First-principles data

Compound & Space group & Method & Remark & Result & experiment \\
\hline
FeNi$_{3}$ & No. 139 & PBEsol & - & density of states within about 0.4 eV of the Fermi level 0.994 states/eV per atom; spin polarisation near the Fermi level -50.44 %; highest zone-centre vibration of the computed cell 282.8 cm⁻¹; largest spin moment on one atom 2.780 μB & FeNi3 (Pm-3m): ordered moment 2.75 μB (for Fe, neutron diffraction) \\
AlTi$_{3}$CN & No. 164 & WC & - & density of states within about 0.4 eV of the Fermi level 0.416 states/eV per atom & - \\
Co$_{4}$TiZr$_{3}$Si$_{4}$ & No. 107 & SCAN & - & density of states within about 0.4 eV of the Fermi level 0.621 states/eV per atom & - \\
MnPb2 & I4/mcm & N12 & not the ground state & density of states within about 0.4 eV of the Fermi level 0.778 states/eV per atom; spin polarisation near the Fermi level -21.52 %; highest zone-centre vibration of the computed cell 167.3 cm⁻¹; largest spin moment on one atom 2.869 μB & - \\
AgPt$_{4}$ & No. 12 & HSE06 & - & density of states within about 0.4 eV of the Fermi level 0.829 states/eV per atom & - \\
Fe5S4 & I4/m & SOGGA & - & density of states within about 0.4 eV of the Fermi level 0.888 states/eV per atom; spin polarisation near the Fermi level 8.75 %; largest spin moment on one atom 0.898 μB & - \\
TiTa4NbC6 & P3m1 & rMS-RPBEl & - & density of states within about 0.4 eV of the Fermi level 0.308 states/eV per atom & - \\
AgSrAs & No. 187 & r2SCAN & - & density of states within about 0.4 eV of the Fermi level 0.142 states/eV per atom; highest zone-centre vibration of the computed cell 207.9 cm⁻¹ & - \\